{"formula": "Nb3Ir", "sg": "Pm-3n", "case": "Al substituting for Nb, 1 in 24", "xc": "r2SCAN", "DOS near EF (about ±0.4 eV) [states/eV per atom]": 0.646}
{"formula": "chi-WCo3", "case": "Ga_Co, 16.7% Ga doping", "xc": "PBEsol", "DOS near EF (about ±0.4 eV) [states/eV per atom]": 0.873, "spin polarisation in the vicinity of the Fermi level [%]": 2.03, "M_tot per cell [Bohr magnetons]": 0.679, "largest single-site spin moment (m_max) [Bohr magnetons]": 0.383}
{"formula": "yttrium scandium oxide YScO3", "sg": "R3, rhombohedral", "xc": "r2SCANh", "theoretical width of the largest electronic gap close to EF [eV]": 5.803, "theoretical electronic gap between occupied and empty levels [eV]": 5.803, "measured": "YScO3 (amorphous): band gap 6.0 eV (film)"}
{"formula": "LaInOSe2", "sg": "P4/nmm, tetragonal", "xc": "r2SCAN", "V/N [Å³ per atom]": 23.0}
{"formula": "Li2MgSnSe3S", "sg": "Pc, monoclinic", "xc": "SevenNet-0 (machine-learned potential)", "polycrystalline shear wave velocity [km/s]": 1.855, "Debye temperature from elastic constants [K]": 210.0}
{"formula": "intermetallic NiAl3", "sg": "Pnma, orthorhombic", "case": "Cd_Al (3-fold site), substitution level 1/24", "xc": "PBEsol", "substitution energy E_sub [eV]": 0.93}
{"formula": "Sr2CaWN4", "sg": "Pmn21", "case": "Ta substituting for W, 1 in 4", "xc": "DD-RSH-CAM", "theoretical width of the largest electronic gap close to EF [eV]": 1.893, "theoretical electronic gap between occupied and empty levels [eV]": 1.794, "M_tot per cell [Bohr magnetons]": 1, "largest single-site spin moment (m_max) [Bohr magnetons]": 0.518}
{"formula": "intermetallic Ni2In3(11-20) surface", "sg": "P-3m1, trigonal", "case": "6.5-Å-thick slab", "xc": "AM05", "remark": "doubtful: it includes the strain energy of another functional's geometry", "surface energy σ [J/m²]": 1.23}
{"formula": "CoPd4Ni3", "sg": "P3m1", "case": "(11-20) surface, 6.6 Å film", "xc": "HSE06", "magnetization M [Bohr magnetons per atom]": 0.76}
{"formula": "yttrium carbide Y2C", "case": "film, in (001) orientation,, ca. 8 Å thick, outermost yttrium exchanged for scandium", "xc": "HSE06", "remark": "doubtful: this k-mesh is coarse for a metal", "work function [eV]": 2.84}
{"formula": "beryllium zinc telluride BeZnTe2", "sg": "Pna2_1, orthorhombic", "case": "(010) surface plane, 8.2-Å-thick slab", "xc": "HSE06", "theoretical energy band gap [eV]": 3.09}
{"formula": "intermetallic MgLaCu2(10-10) surface", "sg": "P6_3/mmc, hexagonal", "case": "11.9-Å-thick slab", "xc": "BLYP", "work function [eV]": 2.78}
{"formula": "iron indium selenide FeIn2Se4", "sg": "I-42m, tetragonal", "case": "(101) surface plane, 5.1-Å-thick slab", "xc": "PBEsol", "DOS near EF (about ±0.2 eV) [states/eV per atom]": 0.596, "spin polarisation in the vicinity of the Fermi level [%]": -99.99, "largest single-site spin moment (m_max) [Bohr magnetons]": 3.142}
{"formula": "intermetallic BaAg2Al(11-20) surface", "sg": "R-3m, rhombohedral", "case": "11.4-Å-thick slab", "xc": "optB88-vdW", "work function [eV]": 3.35}
{"formula": "strontium nickel germanide Sr2NiGe", "sg": "R3m, rhombohedral", "xc": "HSEsol", "DOS near EF (about ±0.2 eV) [states/eV per atom]": 0.609, "average Fermi velocity [10⁵ m/s]": 3.303}
{"formula": "HgGeS(11-20) surface", "sg": "P3m1, trigonal", "case": "5.3-Å-thick slab", "xc": "LDA", "remark": "doubtful: it includes the strain energy of another functional's geometry", "surface energy σ [J/m²]": 0.42}
{"formula": "BiSbSeTe2", "sg": "R-3m, rhombohedral", "xc": "MACE-MPA-0+D3(BJ) (machine-learned potential)", "compression modulus [GPa]": 36}
{"formula": "intermetallic Pt2Ni2CuRu3", "sg": "I4mm, tetragonal", "xc": "MACE-MPA-0 (machine-learned potential)", "polycrystalline shear wave velocity [km/s]": 2.740, "Debye temperature from elastic constants [K]": 383.7}
{"formula": "PbSbO2I(100) surface", "sg": "Cmcm, orthorhombic", "case": "8.6-Å-thick slab", "xc": "BEEF-vdW", "ionization potential (IP) [eV]": 6.00}
{"formula": "cobalt aluminum silicide Co2AlSi2", "sg": "P-3m1, trigonal", "case": "Pd_Al, substitution level 1/6", "xc": "r2SCAN", "remark": "doubtful", "substitution energy E_sub [eV]": 1.91}
{"formula": "Na4OBr2", "sg": "I4/mmm, tetragonal", "xc": "PBEsol", "volumetric mass density [g cm⁻³]": 2.964, "mean nearest-neighbour distance [angstrom]": 2.445, "lattice parameter a [angstrom]": 4.495, "length of lattice vector c [angstrom]": 14.85, "mean shortest distance from Na to any other atom [angstrom]": 2.258, "measured": "a = 4.521, c = 14.908 Å (diffraction)"}
{"formula": "MgGeNb2O8", "sg": "Cm, monoclinic", "case": "Mg_i (q = 0), 36-atom simulation cell, with respect to the elemental phases", "xc": "LDA", "remark": "doubtful: it includes the strain energy of another functional's geometry", "formation energy E_f [eV]": -0.23}
{"formula": "intermetallic Fe6Mn2Co", "sg": "R-3, rhombohedral", "xc": "PBEsol", "volumetric mass density [g cm⁻³]": 8.610, "mean nearest-neighbour distance [angstrom]": 2.397, "lattice parameter a [angstrom]": 6.828, "length of lattice vector c [angstrom]": 7.221, "Co–neighbour distance averaged over the 8 closest atoms [angstrom]": 2.423, "Mn–neighbour distance averaged over the 8 closest atoms [angstrom]": 2.406}
{"formula": "intermetallic La3In2Ga(10-10) surface", "sg": "P-3m1, trigonal", "case": "14.1-Å-thick slab", "xc": "PBEsol", "work function [eV]": 3.10}